DFT results

[r²SCAN] LiCuSc2Se4 [R3m]: volume per atom = 21 Å^3/atom
[r²SCAN] Rh₂SrGe₂ [I4/mmm]: volume per atom = 19 Å^3/atom
[r2SCAN+D4] germanium telluride (GeTe) [R3̄m]: volume per atom = 29 Å^3/atom [lab value: GeTe (Fm-3m): volume = 26.81 Å³/atom (diffraction)]
[r²SCAN] Mn₅Ge₃ [P6₃/mcm]: volume per atom = 14 Å^3/atom
[r2SCAN+U] ZnNa₂O₂ [Ibam]: volume per atom = 13 Å^3/atom
[r²SCAN] MoBe22 [Fd-3m]: volume per atom = 8 Å^3/atom
[r2SCAN+D4] lutetium oxyhydroxide (LuO(OH)) [R3m]: volume per atom = 12 Å^3/atom
[r2SCAN+U] K3CrO4 [I-42m]: volume per atom = 18 Å^3/atom
[r²SCAN] CuRbCl₄ [C2/c]: volume per atom = 27 Å^3/atom
[r²SCAN] NiSiP [P213]: volume per atom = 14 Å^3/atom
[HSE06] calcium metagermanate (CaGeO₃) [Cmcm]: volume per atom = 14 Å^3/atom [lab value: CaGeO3 (Pnma): volume = 10.32 Å³/atom (diffraction)]
[r2SCAN+rVV10] Hf3N3SeCl [R-3m]: volume per atom = 16 Å^3/atom
[GGA-PBE] Li8LaAl4 [I4/mmm]: volume per atom = 19 Å^3/atom
[r2SCAN+rVV10] GaCuCaP₂ [P3m1]: volume per atom = 19 Å^3/atom
[HSEsol] ScCuBaS₃ [P2₁/m]: volume per atom = 22 Å^3/atom
[r²SCAN] CdTi(BO3)2 [R-3]: volume per atom = 10 Å^3/atom